DFT (PBE) run on Heusler FeCo2Ge (space group Fm-3m) finished: lattice constant a = 5.738 Å; vs experiment: a = 5.743 Å
HSE06 hybrid DFT run on 1T-zirconium diselenide finished: lattice constant a = 3.797 Å, lattice constant c = 6.777 Å; vs experiment: a = 3.79, c = 6.18 Å (CdI2 type)
vdW-DF3-opt2 run on BaPdI4O12 (space group P1) finished: lattice constant a = 5.688 Å, lattice constant b = 7.265 Å, lattice constant c = 7.966 Å, cell angle α = 105.66 degrees, cell angle β = 93.28 degrees, cell angle γ = 112.77 degrees
RPBE run on Sr2Nb2O7 (strontium pyroniobate) (space group Cmc21) finished: lattice constant a = 3.977 Å, lattice constant b = 27.616 Å, lattice constant c = 5.935 Å; vs experiment: a = 3.933, b = 26.726, c = 5.683 Å (on the paper's own axes)
r2SCAN0 run on CaI2 (calcium iodide) (space group P-3m1) finished: lattice constant a = 4.520 Å, lattice constant c = 7.245 Å; vs experiment: a = 4.48 Å (CdI2 type)
DFT-LDA run on In2Eu3P4 (space group Pnnm) finished: lattice constant a = 6.298 Å, lattice constant b = 15.542 Å, lattice constant c = 4.207 Å; vs experiment: a = 6.699, b = 16.097, c = 4.271 Å (90 K, diffraction, on the paper's own axes)
DFT (PBEsol) run on Cs2Sb (space group Pnma) finished: lattice constant a = 16.131 Å, lattice constant b = 6.365 Å, lattice constant c = 10.906 Å; vs experiment: a = 15.985, b = 6.319, c = 10.995 Å (diffraction, on the paper's own axes)
BLYP run on Ca2N (dicalcium nitride) (space group R-3m) finished: lattice constant a = 3.635 Å, lattice constant c = 19.374 Å; vs experiment: a = 3.62 Å
RPBE run on C15 Co2Nb (space group Fd-3m) finished: lattice constant a = 6.777 Å; vs experiment: a = 6.773 Å (C15, 298 K)
r2SCAN meta-GGA run on Sn3ZnCs2Se8 (space group P212121) finished: lattice constant a = 7.903 Å, lattice constant b = 13.038 Å, lattice constant c = 18.672 Å; vs experiment: a = 7.815, b = 12.653, c = 18.375 Å (293 K, diffraction, on the paper's own axes)
LAK run on Sn3NaK3Se8 (space group P4/nbm) finished: lattice constant a = 8.286 Å, lattice constant c = 13.885 Å
PBE+D3 run on TiAg2Cs2S4 (space group P42/mcm) finished: lattice constant a = 5.978 Å, lattice constant c = 13.628 Å; vs experiment: a = 6.024, c = 13.566 Å (153 K, X-ray diffraction)
rVV10 run on hcp rhenium finished: lattice constant a = 2.799 Å, lattice constant c = 4.526 Å; vs experiment: a = 2.76, c = 4.46 Å (hexagonal)
PBE0 run on orthoferrite SmFeO3 finished: lattice constant a = 5.617 Å, lattice constant b = 7.693 Å, lattice constant c = 5.373 Å; vs experiment: a = 5.595, b = 7.707, c = 5.399 Å (powder XRD, on the paper's own axes)
rVV10 run on W5Si3-type Cr5Si3 finished: lattice constant a = 9.099 Å, lattice constant c = 4.593 Å; vs experiment: a = 9.16, c = 4.64 Å (tetragonal)
HSEsol run on HoRh2 (space group Fd-3m) finished: lattice constant a = 7.372 Å; vs experiment: a = 7.426 Å (C15 Cu2Mg type)